DFT results

formula  symmetry  case  experiment  functional  remark  result
Li$_{4}$CuAg$_{3}$S$_{4}$  I$\bar{4}$2m  -  -  PBEsol  -  modulus of rigidity (Hill average) 20.83 GPa; isotropic Young's modulus in the Voigt–Reuss–Hill (VRH) scheme 56.45 GPa; largest normal-mode wavenumber at the simulation cell's Brillouin-zone center 388.1 cm⁻¹; ΔH$_{mix}$ relative to LiCuS (P42/mmc) and LiAgS (P42/mmc) 1.417 meV per atom
ZnCdHg$_{2}$S$_{3}$Se  Pmm2  -  -  Stillinger-Weber (force field)  -  polycrystalline shear wave velocity 1.916 km/s; Debye temperature from elastic constants 221.1 K
CsKPdCl$_{4}$  Imma  -  -  r2SCAN  doubtful: it includes the strain energy of another functional's geometry  formation energy per atom -1.61 eV/atom
ordered Sn$_{0.5}$Ge$_{0.5}$Se  P2$_{1}$/m  sheet, 1 layer  -  HSE06@PBE  -  electron affinity 3.77 eV
LaSnPb$_{2}$  P4/mmm  -  -  WC  -  calculated electronic band gap 0.00 eV
TiCrO$_{4}$  Pmn2$_{1}$  (100) surface, 5.8 Å film  -  PBEsol  -  E$_{surf}$ 1.06 J/m²
IrTe$_{2}$ (iridium ditelluride)  C2/m  -  -  PET-OMat-S (machine-learned potential)  -  formation energy per atom -0.28 eV/atom
W3Se5S  -  sheet  -  SCAN  doubtful  electron affinity 3.77 eV
CdSnP2  P3m1  (11-20) surface, 6.2 Å film  -  WC  doubtful: it includes the strain energy of another functional's geometry  E$_{surf}$ 0.56 J/m²
θ-TaN  P-6m2  -  volume = 10.78 Å³/atom (diffraction)  LDA  -  cell volume per atom 10.4 Å3/atom
PtNiSi$_{2}$  Pm  -  -  AM05  -  near-Fermi-level density of states (DOS, window half-width ≈ 0.4 eV) 0.295 states/eV per atom
ordered Sc$_{0.5}$Al$_{0.5}$N  P3m1  -  -  revPBE  doubtful: it includes the strain energy of another functional's geometry  formation energy per atom -1.30 eV/atom
SnGeSTe  R3m  (11$\bar{2}$0) surface, 4.2 Å film  -  PBEsol  -  electron affinity 3.86 eV
ordered Mg$_{0.25}$Zn$_{0.75}$O  R3m  -  Mg0.25Zn0.75O (alloy, wurtzite, P63mc): band gap = 3.8 eV (film, 300 K, optical absorption)  r²SCAN0  -  calculated maximum bandgap in the neighbourhood of the Fermi energy 3.741 eV; calculated electronic gap between occupied and empty levels 3.741 eV
hexagonal rhodium monoboride  -  (10$\bar{1}$0) surface, 11.6 Å film  -  r2SCAN  doubtful: it includes the strain energy of another functional's geometry  E$_{surf}$ 2.46 J/m²
delta-tungsten mononitride  -  (11$\bar{2}$0) surface, 8.5 Å film  WN (phase not stated): work function = 5 eV  PBE  -  work function φ 4.49 eV